| crystal | space group | experimental value | method | energy of formation [eV/atom] |
|---|---|---|---|---|
| ordered K₀.₅Na₀.₅VN₂ | #11 | - | r2SCAN+rVV10 | -0.94 |
| Fe3CoB2 | Cmcm | - | DFT (r2SCAN) | -0.24 |
| ordered La₂ZnSb₂.₅As₁.₅ | #25 | - | r2SCAN+rVV10 | -1.02 |
| Ti2Ga3 | P4/m | - | DFT (r2SCAN) | -0.51 |
| RaSr2TeO6 | R3m | - | DFT (r2SCAN) | -2.48 |
| LiMn₂F₆ | #14 | - | DFT (r2SCAN) | -2.95 |
| BaNiPdP₂ | #129 | - | DFT (r2SCAN) | -0.84 |
| CsTcCl₆ | #15 | - | r2SCAN+rVV10 | -1.33 |
| MnFe₂O₄ | #160 | MnFe2O4 (Fd-3m): formation enthalpy -1230 kJ/mol (298 K, thermochemical tables) | r2SCAN+U | -1.80 |
| LuSI | Pmmn | - | r2SCAN+rVV10 | -2.00 |
| CuCrO(PO₄) | #15 | - | PBE+U | -2.05 |
| Mn₃Ru₂RhSi₃ | #38 | - | DFT (r2SCAN) | -0.60 |